Computed values

compound, symmetry, system, theory, remark, result, experimental value
KNb2O6Rb, "P4/mmm, No. 123", +0.8% [001] uniaxial strain, B3LYP, -, calculated energy band gap 3.13 eV, -
ringwoodite (Mg2O4Si), -, -, DFT-PBEsol, -, density 3.547 g/cm3; mean NN distance 1.785 Å; lattice parameter a 8.077 Å; average nearest-neighbor distance at the 4-coordinate Si site 1.673 Å, "density = 3.562 g/cm³ (ringwoodite), a = 8.082 Å (spinel)"
BaNb2O6Sr, "Fm-3m, No. 225", (001) in-plane biaxial strain of +0.5%, DFT-r2SCAN, -, density of electronic states g(E) within roughly 0.2 eV on either side of the Fermi level 0.257 states/eV per atom; strain energy per atom 0.799 meV per atom; mean in-plane normal stress in the tension-positive convention 1.900 GPa, -
FeS, "P4/nmm, No. 129", -, SevenNet-l3i5 (machine-learned potential), doubtful: it includes the strain energy of another functional's geometry, formation energy per atom -0.55 eV per atom, "FeS (α, iron-rich pyrrhotite): formation enthalpy = -100 kJ/mol"
MgHf2O5, Cmcm, -, PET-OMat-S (machine-learned potential), -, mean atomic volume 13.5 Å³ per atom, -
BaO3Ta, "P63/mmc, No. 194", -, DFT-PBEsol, -, mean atomic volume 14.4 Å³ per atom, -
IPSr, "I4mm, No. 107", -, DFT-PBEsol, -, density of electronic states g(E) within roughly 0.2 eV on either side of the Fermi level 0.208 states/eV per atom; average band velocity magnitude at EF 2.545 10⁵ m/s, -
AsGa3P2, "P3m1, No. 156", sheared by +3.6% between the [1-100] and [0001] axes, HSE06@PBE, -, calculated lowest direct band-gap energy E_dir 2.013 eV, -
Co2Ni2PdPt3, "Pmm2, No. 25", (100) in-plane biaxial strain of -3%, DFT-PBE, -, lattice parameter a 3.881 Å; b lattice parameter 3.706 Å; unit cell dimension c 7.278 Å; density 14.71 g/cm3; mean NN distance 2.554 Å; minimum distance from Pd to its nearest neighbors 2.590 Å, -
CdSSeZn, "P3m1, No. 156", sheared by +3.38% between the [0001] and [11-20] axes, RPBE, -, strain energy per atom 1.613 meV per atom; σ_shear 0.600 GPa, -
Cd2HgSe4Zn, "Cm, No. 8", -, DFT-PBEsol, -, formation energy per atom -0.42 eV per atom, -
enargite AsCu3S4, -, (001) in-plane biaxial strain of -1.5%, DFT-PBEsol, -, lattice parameter a 7.223 Å; b lattice parameter 6.267 Å; unit cell dimension c 6.145 Å; density 4.702 g/cm3; mean NN distance 2.234 Å; minimum distance from Cu to its nearest neighbors 2.232 Å, "AsCu3S4 (Pmn21): a = 7.413, b = 6.44, c = 6.158 Å (diffraction, on the paper's own axes); unstrained AsCu3S4 (enargite, Pmn21): density = 4.4 g/cm³ (mineral, specific gravity)"
Sn, "Imma, No. 74", (001) in-plane biaxial strain of -1.5%, DFT-PBEsol, doubtful, strain energy per atom 6.167 meV per atom, -
AgH8Li3N4, "I-4, No. 82", (001) in-plane biaxial strain of +3%, DFT-PBEsol, -, lattice parameter a 5.022 Å; unit cell dimension c 10.91 Å; density 2.328 g/cm3; mean NN distance 1.315 Å; minimum distance from Ag to its nearest neighbors 2.406 Å; longest Ag–X distance (X = first-shell neighbor) 2.729 Å, -
CuAu-ordered CuInS2, -, +1% [100] uniaxial strain, DFT-r2SCAN, -, strain energy per atom 0.545 meV per atom; stress along the uniaxial loading direction (positive for tension) 0.822 GPa, -
CdS, P63mc, +1% biaxial strain in the (10-10) plane, DFT-PBEsol, -, electron effective mass 0.11 m₀, unstrained CdS (phase not stated): electron mass = 0.21 m_e (averaged effective mass)